SevenNet-0 (machine-learned potential) gives NiCaBa [#11] (-1% uniaxial strain along [100]) (remark: doubtful: it relaxed to a cell whose proportions differ from the given one's by over 8%) a V/N of 34.3 Å³/atom.
PBEsol predicts that MoGeO2 [#12] (-3% biaxial strain in the (010) plane) has a DOS within ~0.2 eV of E_F of 0.344 states/eV per atom, a ⟨v_F⟩ of 6.133 10⁵ m/s, an E_strain of 22.52 meV atom⁻¹ and an average of the two in-plane principal stresses (tension taken as positive) of -11.70 GPa.
PET-OMat-S (machine-learned potential) gives GaAl2N2As [#156] (remark: without LO-TO splitting) a maximum zone-center phonon frequency (no LO-TO splitting) of 611 1/cm.
r2SCAN predicts that LiO (lithium peroxide) [#136] (-1.6% uniaxial strain along [100]) has an E_strain of -0.049 meV atom⁻¹ and a uniaxial stress (tension positive) of 0.093 GPa.
PBEsol predicts that AlIrRuTi [#216] has a V/N of 13.7 Å³/atom.
r2SCAN predicts that AlCdNiZr [#187] has a V/N of 17.2 Å³/atom.
When NiSi (Pnma) is measured, the highest zone-centre phonon is 398 cm⁻¹ (film, Raman scattering at room temperature). HSE06 predicts that orthorhombic nickel monosilicide [#62] (-2% uniaxial strain along [100]) (remark: without LO-TO splitting) has a maximum zone-center phonon frequency (no LO-TO splitting) of 421 1/cm.
PBEsol+D3 predicts that Al3Zn3SbAs2Se3 [#8] has a V/N of 23.0 Å³/atom.